Calculated properties

Formula; Symmetry; Case; Functional; Remark; Result; observed
Al3Ga2InP6; P3m1; neutral V_In center, 48-atom simulation cell; PBEsol+D3(BJ); -; largest spin moment on one atom 0.263 μB; -
AlInZr2; Pmmm; (110)-oriented surface, 10.0 Å thick layer; HSE03; doubtful: it includes the strain energy of another functional's geometry; surface energy 1.49 J/m2; -
In5AsSb4; Cm; -; HISS+SOC; -; computed band gap 0.23 eV; -
Ga5ZnCu9Y3; C2/m; near pair; BEEF-vdW; -; density of states within about 0.4 eV of the Fermi level 0.498 states/eV per atom; -
ScTe3; P21/m; -; r2SCAN+D3(BJ); -; computed band gap 0.00 eV; -
vanadium digermanide; I4/mmm; (100)-oriented surface, 6.5 Å thick layer; GGA-PBEsol; -; work function 4.52 eV; -
Zr2Mg3; R-3m; Hf_Zr center, 1 of 14 replaced; SevenNet-l3i5 (machine-learned potential); -; substitution energy 0.01 eV; -
VLiSi2O6 clinopyroxene; C2/c; (001)-oriented surface, 7.4 Å thick layer; SevenNet-0 (machine-learned potential); -; surface energy 1.14 J/m2; -
Pb2SSe; I41/amd; (110)-oriented surface, 4.2 Å thick layer; GGA-PBEsol; -; computed smallest direct gap 1.835 eV; bulk PbS0.5Se0.5 (alloy, Fm-3m): band gap = 0.33 eV (300 K)
MgCa3O4; Pmmm; Li_Mg center, 1 of 4 replaced; HSE; doubtful: it includes the strain energy of another functional's geometry; substitution energy 3.98 eV; -
IrGe; Pnma; (100)-oriented surface, 8.3 Å thick layer; r²SCAN; -; surface energy 2.27 J/m2; -
Lu2C3N6; R32; -; HSE; -; "lattice constant a 6.277 Å; lattice constant c 14.88 Å"; a = 6.273, c = 14.681 Å (293 K, diffraction)
vacancy-ordered double perovskite Rb2PtCl6; Fm-3m; -; GW (G0W0@r2SCAN); -; "computed widest gap near the Fermi level 4.399 eV; computed gap between filled and empty levels 4.399 eV"; -
Pb7SnIr2; Cm; -; r²SCAN; -; "density 12.30 g/cm³; mean distance to the nearest neighbour 2.836 Å; lattice constant a 9.408 Å; lattice constant b 9.360 Å; lattice constant c 5.990 Å; β of the conventional cell 90.31 °"; -
Pb2SrTe3; P-3m1; (10-10)-oriented surface, 11.9 Å thick layer; GGA-PBEsol; -; electron affinity 4.07 eV; -
Zn3CdO4; Pmm2; -; mBJ; -; "computed widest gap near the Fermi level 1.976 eV; computed gap between filled and empty levels 1.976 eV"; Zn3CdO4 (alloy, P63mc): band gap = 2.46 eV (film, near-band-edge luminescence)